First-principles data

LuGa3O6 (R3); GGA-PBE (remark: doubtful); formation energy from the elements: -2.17 eV per atom
NbWMo3 (Fmm2), +1% biaxial strain in the (001) plane; GGA-PBEsol; unit-cell parameter a: 3.190 angstrom; length of lattice vector b: 4.517 angstrom; cell parameter along the c axis: 22.15 angstrom; density ρ: 11.75 g/cm3; ⟨d_NN⟩: 2.711 angstrom; shortest center-to-vertex distance in the Mo coordination polyhedron: 2.693 angstrom
In2AlAsSb2 (P3m1), on the lattice of Ga2AlAsSb2; PBE+D3; density of electronic states g(E) within roughly 0.2 eV on either side of the Fermi level: 0.044 states/eV per atom
MnCo2Ni (P4mm); GGA-PBE; atomic volume: 10.9 Å³ per atom
ordered AlAs0.5Sb0.5 (R3m), shear strain of +1.5% between the [1-100] and [0001] directions; PBE+D3(BJ) (remark: without LO-TO splitting); highest-frequency Γ mode without LO–TO splitting: 362 cm⁻¹
Nb2O5 (Pmmn); SevenNet-0+D3(BJ) (machine-learned potential); atomic volume: 14.5 Å³ per atom [experiment: Nb2O5 (C2/c): volume 11.91 Å³/atom (diffraction)]
ordered WSe1.75Te0.25 (P3m1); GFN1-xTB (tight binding); harmonic average of the effective mass of holes over crystal directions: 0.838 m_0
NiWO4 (Cmmm), spins antiparallel between neighbouring (110) planes; optB88-vdW; net magnetic moment μ: 0.00 μB per atom
ordered In0.625Al0.375P (R3m), 25% unlike-species pairs, R3m ordering; SevenNet-0 (machine-learned potential); bulk modulus B_0: 65 GPa
Pt4Tl2Bi3Cl3, sheet; HSE06@PBE; computed smallest valence-to-conduction band gap at the same k-point: 2.106 eV
NiSi2 (Fm-3m); GFN1-xTB (tight binding); minimum optical phonon frequency ω_min at the Γ point (imaginary modes negative): 175.4 cm⁻¹
Si7Ge3Sn4 (R3m), under biaxial strain of +2% in the (10-10) plane; GGA-PBEsol; density of electronic states g(E) within roughly 0.4 eV on either side of the Fermi level: 0.149 states/eV per atom; strain energy per atom: 7.633 meV atom⁻¹; average in-plane normal stress (+ tensile, − compressive): 2.434 GPa
perovskite-type GdRh3B, uniaxial strain ε = -3.6% along [001]; GGA-PBEsol; computed E_gap: 0.00 eV [experiment: unstrained GdRh3B (Pm-3m): band gap 0 eV (metallic, no gap)]
SiSn (Pmma); MACE-MPA-0 (machine-learned potential); minimum optical phonon frequency ω_min at the Γ point (imaginary modes negative): 67.86 cm⁻¹
ordered In0.5Al0.5P (P-4m2); GGA-PBE; arithmetic mean of the Voigt and Reuss shear moduli: 38.11 GPa; E_Hill: 96.92 GPa; second-order elastic constant C11: 130.2 GPa; second-order elastic constant C12: 29.72 GPa; second-order elastic constant C13: 53.39 GPa
Y2Ni3PCl (R3m), -2% uniaxial strain along [0001]; MACE-MPA-0 (machine-learned potential) (remark: doubtful: it relaxed to a cell whose proportions differ from the given one's by over 8%); strain energy per atom: 0.769 meV atom⁻¹; uniaxial tensile stress (negative in compression): -0.741 GPa
In5Al2P2As5 (R3m), uniaxial strain ε = +2% along [0001]; r²SCAN; computed smallest valence-to-conduction band gap at the same k-point: 0.567 eV
ordered ScIn0.5Ga0.5O3 (R3), under biaxial strain of +1% in the (0001) plane; GGA-PBE (remark: doubtful); harmonic average of the effective mass of holes over crystal directions: 2.811 m_0
ordered In0.5Ga0.5As (P1); PBEsol+D3(BJ) (remark: doubtful: it includes the strain energy of another functional's geometry); formation energy from the elements: -0.16 eV per atom
PdNi2 (P-3m1); MEAM (force field); atomic volume: 12.5 Å³ per atom
Zr3Sn (Fm-3m), at the lattice parameters of Ti3Sn; PW91; density of electronic states g(E) within roughly 0.2 eV on either side of the Fermi level: 1.067 states/eV per atom; average Fermi velocity: 3.088 10⁵ m/s
RuOS (Pmn2_1), under biaxial strain of -1.6% in the (001) plane; GGA-PBEsol; unit-cell parameter a: 3.266 angstrom; length of lattice vector b: 5.111 angstrom; cell parameter along the c axis: 4.216 angstrom; density ρ: 7.038 g/cm3; ⟨d_NN⟩: 1.854 angstrom; shortest center-to-vertex distance in the Ru coordination polyhedron: 2.106 angstrom
TiMo (Cmmm), uniaxial strain ε = +1% along [001]; MACE-MPA-0 (machine-learned potential); strain energy per atom: 0.865 meV atom⁻¹; uniaxial tensile stress (negative in compression): 1.733 GPa
α-quartz SiO2, 3 GPa; r²SCAN (remark: doubtful); harmonic average of the effective mass of holes over crystal directions: 3.149 m_0